Computed values

We ran PBEsol+SOC on WAu7 in Fm-3m and found that its DOS near E_F (about ±0.2 eV) is 0.999 states/eV per atom.

We ran PET-MAD-S 1.6 (machine-learned potential) on orthorhombic Ag3In5 in Pmmm, #47 and found that its bulk modulus B_0 is 51 GPa.

We ran rVV10 on monoclinic Cl12OsS2 in C2/m, #12 (on the lattice of OsS2Br12) (remark: doubtful: the result may have an error that comes from the set-up or the analysis) and found that its largest atomic spin magnetic moment is 1.261 μB.

We ran PET-OMAD-S (machine-learned potential) on triclinic BiS4Tl2Y in P-1, #2 and found that its bulk modulus B_0 is 52 GPa.

When cubic Br6CsKW in F-43m, #216 is calculated with PET-OMat-S (machine-learned potential), the bulk modulus B_0 is 9 GPa.

We ran r²SCAN on ZrAg5 in P4/mmm and found that its E_f is 0.0 eV/atom.

We ran r²SCAN on orthorhombic FeMgPd6 in Cmmm, #65 and found that its DOS near E_F (about ±0.4 eV) is 0.738 states/eV per atom, its spin polarization P close to the Fermi level is -32.31 %, its largest atomic spin magnetic moment is 3.531 μB and its energy relative to the I4mm ordering is 0.977 meV per atom.

When monoclinic Ba2BrFN6 in Pm, #6 is calculated with HSE12s, the calculated energy band gap is 5.3 eV.

When cubic BaCo4InO7 in F-43m, #216 is calculated with MACE-MPA-0 (machine-learned potential), the cell volume per atom is 14 Å³ per atom.

When orthorhombic AsNb6P3Sc2 in Amm2, #38 is calculated with r²SCAN, the mass density is 6.670 g/cc, the ⟨d_NN⟩ is 2.651 angstrom, the unit cell dimension a is 5.376 angstrom, the b is 5.375 angstrom, the lattice parameter c is 14.04 angstrom and the avg. 1NN shell distance (Nb site) is 2.814 angstrom.

When triclinic C46H26Br6N8O12 in P-1, #2 is calculated with HSE06+D3(BJ), the calculated minimum direct energy gap is 2.267 eV.

We ran GGA-PBEsol on hexagonal RuSc6Se2 in P-62m, #189 and found that its cell volume per atom is 19 Å³ per atom.

When Sc3CoGa3Ge2 in P-62m (+1.5% uniaxial strain along [1-100], other dimensions held) is calculated with PET-MAD-S 1.6 (machine-learned potential), the strain energy is 1.909 meV per atom and the longitudinal stress in uniaxial tension (+) or compression (−) is 2.463 GPa.

We ran vdW-DF-cx on tetragonal PdSc2Zr in P4/mmm, #123 and found that its bulk modulus B_0 is 95 GPa.

We ran LDA on hexagonal In2PSn in P6_3/mmc, #194 and found that its DOS near E_F (about ±0.2 eV) is 0.401 states/eV per atom.

We ran MVS on orthorhombic Ca2GeSiSr2 in Imma, #74 (+3% biaxial strain in the (001) plane) (remark: doubtful) and found that its electron effective mass m* is 0.40 m_0.

We ran GGA-PBEsol on Ta5WMo6 in Immm (remark: without LO-TO splitting) and found that its maximum zone-center phonon frequency (no LO-TO splitting) is 250 cm⁻¹.

As measured, FeGe (B35 (CoSn-type) kagome, P6/mmm) has a = 4.993, c = 4.053 Å (single crystal, 270 K, synchrotron single-crystal XRD). We ran GGA-PBEsol on hexagonal FeGe in P6/mmm, #191 (+1.6% uniaxial strain along [11-20]) and found that its unit cell dimension a is 4.907 angstrom, its lattice parameter c is 3.978 angstrom, its mass density is 7.628 g/cc, its ⟨d_NN⟩ is 2.447 angstrom, its d_min(Ge–first shell) is 2.444 angstrom and its maximum first-shell bond length around germanium is 2.496 angstrom.

When monoclinic C14H4Se12 in P2_1, #4 (on the lattice of C14H4S12) is calculated with r2SCAN+D3(BJ), the m_h* (harmonic average over directions) is 0.872 m_0.

In experiments on WSe2 (P63/mmc), the volume is 20.26 Å³/atom (diffraction). When WSe2 in P-6m2 is calculated with GFN1-xTB (tight binding) (remark: doubtful: it relaxed to a cell whose proportions differ from the given one's by over 8%), the cell volume per atom is 19 Å³ per atom.

When tetragonal Au4CoY5 in P4/mmm, #123 is calculated with r²SCAN, the mass density is 9.567 g/cc, the ⟨d_NN⟩ is 3.062 angstrom, the unit cell dimension a is 3.544 angstrom, the lattice parameter c is 17.84 angstrom and the avg. 1NN shell distance (Au site) is 3.219 angstrom.

We ran PET-MAD-S 1.6 (machine-learned potential) on ZrGa6 in Fm-3m and found that its wavenumber of the lowest-lying optical phonon at the Brillouin zone centre (negative if imaginary) is 54.55 cm⁻¹.

We ran rev-vdW-DF2 on trigonal Se10W4Zr in P-3m1, #164 and found that its cell volume per atom is 21 Å³ per atom.

In experiments on CuO2Sr (Cmcm), the optical gap is 1.42 eV (roughly, for light polarised along the Cu–O chains, at 300 K, by optical absorption and photoreflectance, on a single crystal). When orthorhombic CuO2Sr (-1% uniaxial strain along [010]) is calculated with HSE (remark: doubtful), the calculated energy band gap is 0.4 eV.

When tetragonal Ge2Pt2Y in P4/nmm, #129 (at 12 GPa) is calculated with rev-vdW-DF2, the cell volume per atom is 17 Å³ per atom.

We ran SevenNet-l3i5 (machine-learned potential) on tetragonal PdTa in P4/mmm, #123 and found that its cell volume per atom is 16 Å³ per atom.

We ran r²SCAN on rhombohedral Co4CuTi3 in R-3m, #166 and found that its cell volume per atom is 12 Å³ per atom.

We ran HSE on rhombohedral GeSe2Sn in R-3m, #166 and found that its calculated energy band gap is 0.0 eV.

We ran MS-PBEl on CrPt5 in Pm (-1.2% uniaxial strain along [010]) and found that its calculated energy band gap is 0.0 eV.

We ran PBEsol+D3 on orthorhombic Cd4OS3 in Pmn2_1, #31 (+3% uniaxial strain along [100], other dimensions held) and found that its calculated minimum direct energy gap is 0.666 eV.

When cubic RhTeZn in F-43m, #216 (+2.4% biaxial strain in the (110) plane) is calculated with PET-OMAD-S (machine-learned potential), the strain energy is 5.573 meV per atom and the average in-plane normal stress (+ tensile, − compressive) is 1.860 GPa.

We ran HSE on Cd2Pb3S3Se2 in Imm2 and found that its calculated minimum direct energy gap is 1.346 eV.